r²SCAN predicts that Cu2SnS3 (Cc) has an average volume per atom of 20.0 Å³/atom. Experiment gives it a volume of 20.06 Å³/atom (293 K, diffraction).
r2SCAN+rVV10 predicts that cubic CaSe<sub>4</sub>Y<sub>2</sub> (Fd-3m, No. 227) has an average volume per atom of 30.3 Å³/atom.
r²SCAN predicts that tetragonal CsMnS<sub>4</sub>Ta (I-4, No. 82) has an average volume per atom of 31.1 Å³/atom.
r²SCAN predicts that rhombohedral GaIn<sub>4</sub>Ni<sub>3</sub> (R-3m, No. 166) has an average volume per atom of 17.4 Å³/atom.
r2SCAN+U gives rhombohedral MgMnO<sub>6</sub>Pr<sub>2</sub> (R-3, No. 148) an average volume per atom of 11.5 Å³/atom.
HSE gives cubic Ag<sub>3</sub>CuI<sub>4</sub> (P-43m, No. 215) an average volume per atom of 34.1 Å³/atom.
r2SCAN+rVV10 predicts that orthorhombic As<sub>2</sub>CdRa<sub>2</sub> (Ibam, No. 72) has an average volume per atom of 34.5 Å³/atom.
r2SCAN+D4 gives triclinic F<sub>3</sub>HO<sub>2</sub>P<sub>2</sub> (P-1, No. 2) an average volume per atom of 14.5 Å³/atom.
r2SCAN+rVV10 predicts that tetragonal Cl<sub>3</sub>CsHg (I4/mcm, No. 140) has an average volume per atom of 30.1 Å³/atom. In experiments on Cl3CsHg (P21/c), the volume is 31.11 Å³/atom (diffraction).
GGA-PBEsol gives VRuGe (F-43m) an average volume per atom of 15.8 Å³/atom.
r2SCAN+rVV10 gives rhombohedral CI<sub>2</sub>Lu<sub>2</sub> (R-3m, No. 166) an average volume per atom of 25.2 Å³/atom.
GGA-PBE predicts that hexagonal GaMnTi (P6<sub>3</sub>/mmc, No. 194) has an average volume per atom of 14.6 Å³/atom.
r2SCAN+rVV10 predicts that triclinic O<sub>3</sub>SnW (P-1, No. 2) has an average volume per atom of 15.3 Å³/atom.
r2SCAN+rVV10 predicts that monoclinic Li<sub>2</sub>MgSe<sub>4</sub>Si (P2<sub>1</sub>/c, No. 14) has an average volume per atom of 24.1 Å³/atom.
r2SCAN+rVV10 predicts that Ag2PdO2 (Immm) has an average volume per atom of 13.3 Å³/atom. In experiments on it, the volume is 13.56 Å³/atom (diffraction).
r2SCAN+rVV10 predicts that CsNO2 (Cm) has an average volume per atom of 22.4 Å³/atom.